DFT results

[G0W0@r²SCAN, plus r²SCAN's shift by spin-orbit coupling] In₂Na₂GeS₆ (No. 9), on the r2SCAN+rVV10 structure: theoretical least direct gap = 4.08 eV; vs experiment: band gap = 3.17 eV (powder, 298 K, UV-vis diffuse reflectance)
[DD-RSH-CAM] titanium trisulfide (TiS₃) (No. 11), on the r2SCAN+rVV10 structure: theoretical least direct gap = 1.20 eV; vs experiment: optical gap = 1.0 eV (rounded literature value)
[r²SCAN0] YbB6 (Pm-3m): theoretical least direct gap = 0.52 eV; vs experiment: band gap = 0.32 eV (cubic hexaboride (CsCl-type arrangement), single crystal, 30 K, ARPES with K-dosing and non-parabolic dispersion fits)
[HSE06] urania (UO₂) (No. 225): theoretical least direct gap = 2.44 eV; vs experiment: band gap = 2.1 eV